First-principles data

Calculations on ε-Hf3N2 (biaxially strained by -2% in the (0001) plane) with SevenNet-l3i5 (machine-learned potential) yield a cell volume per atom of 13.7 Å^3/atom.
With PBE, we obtain for SnPbSi6 in #160 (lattice fixed to that of SnGeSi6) a lowest optical phonon frequency at Γ (imaginary shown as negative) of 30.19 1/cm.
Calculations on GaInAl2N4 in #123 (at p = 8 GPa) with PBEsol yield a cell volume per atom of 9.5 Å^3/atom.
Calculations on Cd2OSe in #166 with revPBE yield an E_f of -0.62 eV/atom.
With PBEsol, we obtain for BaCaTi2O6 in #99 (lattice fixed to that of BaSrTi2O6) a mean NN distance of 2.061 Å and an average distance from the Ca site to its 12 nearest neighbors of 2.745 Å.
Calculations on CuAlTi2O6 in #146 with MACE-MPA-0 (machine-learned potential) yield a Hill shear modulus of 74.99 GPa, a modulus of elasticity (Hill average) of 198.7 GPa, an elastic stiffness coefficient c11 of 333.6 GPa, an elastic stiffness coefficient c12 of 176.5 GPa, an elastic stiffness coefficient c13 of 107.0 GPa and an elastic stiffness coefficient c33 of 280.6 GPa.
With PBE+D3(BJ), we obtain for HfPtS4 in #10 (biaxially strained by +1% in the (100) plane) an a of 5.572 Å, a b-axis lattice constant of 3.632 Å, a cell length c of 5.942 Å, a theoretical density of 6.935 g/cc, a mean NN distance of 2.450 Å and a shortest center-to-vertex distance in the S coordination polyhedron of 2.424 Å.
Calculations on IrAg in #65 with PBEsol yield an E_f of 0.41 eV/atom.
Calculations on 1T-FeCl2 (initially octahedrally coordinated, 1T) with PET-OMat-S (machine-learned potential) (remark: doubtful: it includes the strain energy of another functional's geometry) yield an E_f of -0.88 eV/atom. When FeCl2 (R-3m) is measured, the formation enthalpy is -341.8 kJ/mol (298 K, review of thermochemical data).
With PBE+D3(BJ), we obtain for ZrTe2 in #164 (lattice fixed to that of IrTe2) a N(E) within ~0.2 eV of EF of 0.414 states/eV per atom, an average electron speed at the Fermi level of 4.492 10⁵ m/s, a direction-averaged Drude plasma frequency of 3.261 eV, an in-plane Drude plasma frequency of 3.609 eV, an ωp ∥ c of 2.420 eV and a bulk resistivity × MFP, directional mean of 25.21 10⁻¹⁶ Ω m².
With r2SCAN, we obtain for Sn2HfZrO6 in P4/mmm a theoretical density of 7.088 g/cc, a mean NN distance of 2.234 Å, an a of 4.134 Å, a cell length c of 8.270 Å and an average distance from the Sn site to its 12 nearest neighbors of 2.923 Å.
With PBEsol+D3(BJ), we obtain for Hg2SbBr in P3m1 (on the lattice of Hg2BiBr) a computed energy band gap of 0.00 eV.
Calculations on Cs4H4Se3SO16 in P1 with HSE06@PBE yield a computed energy band gap of 5.76 eV.
Calculations on BaAl2HfO6 in #155 with r2SCAN yield an E_f of -3.14 eV/atom.
Calculations on TiTaAl2 in #38 with PET-MAD-S 1.6 (machine-learned potential) yield a bulk modulus B0 of 125 GPa.
Calculations on RuCuAl4 in #123 (biaxially strained by -0.75% in the (110) plane) with PBEsol yield a cell volume per atom of 16.3 Å^3/atom.
Calculations on LaNi2B2C in #139 with PET-OMat-S (machine-learned potential) yield a cell volume per atom of 11.7 Å^3/atom.
With LDA, we obtain for LiMo3Te6 in #164 (remark: doubtful: it includes the strain energy of another functional's geometry) an E_f of -0.18 eV/atom.
With r2SCAN+D3(BJ), we obtain for Cu2InScO4 in #164 an elastic stiffness coefficient c33 of 383.3 GPa, an elastic stiffness coefficient c44 of 18.61 GPa, a polycrystalline Poisson's ratio ν (Hill average) of 0.366, an aggregate compressional wave velocity VP of 6.087 km/s, a transverse elastic wave velocity in the polycrystal of 2.800 km/s and a ΘD (elastic) of 399.0 K.
With SevenNet-l3i5+D3(BJ) (machine-learned potential), we obtain for Sr2AlTaO6 in #123 a cell volume per atom of 12.2 Å^3/atom.
Calculations on Ga4Te3S in P3m1 (-2% biaxial strain in the (0001) plane) with PBE+D3(BJ) yield a cell volume per atom of 27.0 Å^3/atom.
Calculations on a 2D sheet of WRe2S3Se3 (-1% in-plane biaxial strain) with PBEsol (remark: doubtful) yield an IP of 4.45 eV.
Calculations on Sr2NCl in #166 (biaxially strained by +2% in the (0001) plane) with CHGNet 0.3.0+D3(BJ) (machine-learned potential) yield a strain energy of 4.636 meV atom⁻¹ and an average in-plane normal stress (+ tensile, − compressive) of 1.537 GPa.
With TPSS, we obtain for ScAlN2 in R-3m a CBM effective mass of 0.36 m₀.
Calculations on Mg2ZnO3 in #164 (under uniaxial strain of -2.4% in the [0001] direction) with PBE yield a lowest optical phonon frequency at Γ (imaginary shown as negative) of 139.3 1/cm, an average high-frequency dielectric constant of 3.719 and a zero-frequency electronic refractive index (directional average) of 1.928.
Calculations on SrMn2As2 in #164 with r2SCAN yield a net magnetic moment μ of 0.00 μ_B/atom.
Calculations on GeSi2 in Cm (+1.5% uniaxial strain along [001]) with HSE06 yield a computed energy band gap of 0.96 eV.
Calculations on Zn4AlVO8 in #10 (under uniaxial strain of +2.4% in the [001] direction) with PBE yield a longest Al–neighbour distance in the first coordination sphere of 1.955 Å and a mean lateral strain ε_lat of -0.509 %.
Calculations on NiZn5O6 in #156 with PBEsol yield an a of 3.226 Å, a cell length c of 15.60 Å, a theoretical density of 5.690 g/cc, a mean NN distance of 1.962 Å, a shortest center-to-vertex distance in the Zn coordination polyhedron of 1.966 Å and a longest Zn–neighbour distance in the first coordination sphere of 1.992 Å.
With PET-OMat-S (machine-learned potential), we obtain for LiNd2AgSb4 in P-4m2 a cell volume per atom of 25.8 Å^3/atom.
Calculations on Cd4SSe2Te in #156 (biaxially strained by +2% in the (0001) plane) with PBEsol yield a strain energy of 4.906 meV atom⁻¹ and an average in-plane normal stress (+ tensile, − compressive) of 1.496 GPa.
Calculations on Cd2ZnS2Se in #119 (+1% biaxial strain parallel to (001), zero out-of-plane strain) with PBEsol yield a computed direct band gap of 0.904 eV.